DFT results

At the DFT (r2SCAN) level, Heusler Ni2MnSn (Fm-3m) shows a volume of 13.6 Å³/atom. Experimentally, it has a volume of 13.85 Å³/atom (diffraction).